formula & symmetry & case & measured & functional & remark & volume [Å³ per atom] \\
\hline
ordered Hf$_{0.75}$Ti$_{0.25}$O$_2$ & #65 & - & - & SevenNet-0 (machine-learned potential) & - & 10.5 \\
TiMnRhGe & F-43m & - & - & HSE06 hybrid DFT & - & 13.0 \\
NaCuSe & P63/mmc & - & NaCuSe (P4/nmm): volume = 19.11 Å³/atom (diffraction) & r2SCAN meta-GGA & - & 19.8 \\
Ca$_2$PbCl$_6$ & #162 & - & - & HSE06+D3 & - & 29.8 \\
ordered Si$_{0.4}$Ge$_{0.6}$ & #160 & under 1.5 GPa & - & GFN1-xTB (tight binding) & - & 22.9 \\
NdGaO$_3$ & #62 & under biaxial strain of +2% in the (001) plane & unstrained NdGaO3 (Pnma): volume = 11.44 Å³/atom (diffraction) & MACE-MPA-0 (machine-learned potential) & - & 12.2 \\
ordered Sn$_{0.5}$Ge$_{0.5}$Pb$_2$ & #164 & under 3 GPa & - & r2SCAN meta-GGA & - & 34.7 \\
NiAg$_2$ & #12 & under 16 GPa & - & HSE06 hybrid DFT & doubtful: the cell isn't fully relaxed & 14.2 \\
HfPtVS$_6$ & #149 & - & - & vdW-DF-C09 & - & 19.1 \\
TaMoV$_2$GeSi & #6 & - & - & DFT (PBEsol) & - & 14.2 \\
Ru$_2$PtPdNi$_4$ & #25 & under biaxial strain of -2% in the (010) plane & - & PET-OMAD-S (machine-learned potential) & - & 12.1 \\
orthorhombic NiGe & Pnma & -1% uniaxial strain along [001] & unstrained NiGe (Pnma): volume = 13.40 Å³/atom (diffraction) & r2SCAN meta-GGA & - & 13.2 \\
Ba$_4$AgAu$_2$Bi & #166 & - & - & DFT (PBEsol) & - & 32.9 \\
rock-salt CdS & Fm-3m & -3% biaxial strain in the (110) plane & unstrained CdS (F-43m): volume = 24.81 Å³/atom (diffraction) & DFT (PBEsol) & - & 19.1 \\
β-TaRu & - & under 4.5 GPa & TaRu (Pm-3m) at ambient pressure: volume = 16.19 Å³/atom (diffraction) & DFT (PBEsol) & - & 15.3 \\
Sn$_2$NiF$_6$ & #147 & collinear AFM, moments changing sign from one (0001) plane to the next & - & rVV10 & - & 13.7 \\